Calculated properties

Crystal; Space group; System; Method; Remark; Result; measured
zinc-blende CdTe; F-43m; -; bond-order (force field); -; "longitudinal speed of sound in a polycrystal 3.149 km/s; transverse speed of sound in a polycrystal 1.642 km/s; elastic Debye temperature 168.7 K"; longitudinal speed of sound = 3.4 km/s (zincblende, 300 K), transverse speed of sound = 1.7 km/s (zincblende, 300 K), Debye temperature = 162 K
NbAs; I4₁md; (110)-oriented surface, film thickness 8.5 Å; TPSS; doubtful: so small a gap may close between the k-points; calculated band gap 0.0 eV; bulk NbAs (I41md): band gap = 0 eV (metallic, no gap)
CaF2-type NiSi₂; -; (311)-oriented surface, film thickness 8.1 Å; DFT (PBEsol); -; density of states within about 0.2 eV of the Fermi level 0.268 states/eV per atom; -
MoIr; P-6m2; -; DFT (PBE); -; "density of states within about 0.2 eV of the Fermi level 0.763 states/eV per atom; mean Fermi velocity 5.873 10⁵ m/s"; -
Ti₂CN; R-3m; (11-20)-oriented surface, film thickness 6.0 Å; DFT (r2SCAN); doubtful: the k-mesh, or the interpolation on it, may be too coarse; density of states within about 0.2 eV of the Fermi level 0.456 states/eV per atom; -
Pb₆S₅Se; C2/m; -; DFT (PBE); -; formation energy -0.6 eV/atom; -
ordered NbAs₀.₅P₀.₅; Pc; (010)-oriented surface, film thickness 4.8 Å; HSEsol; -; work function 4.8 eV; -
monoclinic HfO2; P21/c; (010) surface, 7.7 Å film; DFT (PBE); -; electron affinity 1.6 eV; HfO2 (phase not stated): electron affinity = 2.5 eV
Ru₂Pt₂NiAl₅; P4mm; -; MACE-MPA-0 (machine-learned potential); -; bulk modulus 192 GPa; -
La₃NbO₇; Cmcm; -; DFT (PBE); -; "lattice constant a 11.19 Å; lattice constant b 7.626 Å; lattice constant c 7.824 Å"; a = 11.167, b = 7.629, c = 7.753 Å (diffraction, on the paper's own axes)
Al₃P₂As; Imm2; (100)-oriented surface, film thickness 11.8 Å; WC; -; calculated band gap 1.1 eV; -
phenacite-type Ge₃N₄; -; -; SevenNet-l3i5 (machine-learned potential); -; volume 13 Å³/atom; -